Computed values

r2SCAN predicts that RuNi3Si8 [Pm-3m, no. 221] (+2.4% biaxial strain in the (001) plane, other dimensions held) has an electron-phonon resistivity at 300 K of 14.3 μΩ cm. SevenNet-0 (machine-learned potential) gives alpha′-Ag3In a cell volume per atom of 19.0 Å³/atom. Experiment gives Ag3In (Pm-3m) a volume of 17.79 Å³/atom (diffraction). r2SCAN+D3(BJ) gives BiAsSe [C2/m, no. 12] (at 1.5 GPa) a lowest ω_opt(Γ) (< 0 if imaginary) of -40.10 cm-1. PBEsol+DMFT predicts that Ti4N [Pm-3m] (on the lattice of Zr4N) has a highest long-lived on-site d-electron moment in the paramagnetic (PM) phase of 0.708 μB, a max. instantaneous d moment of 1.815 μB and a QP mass enhancement of 1.497.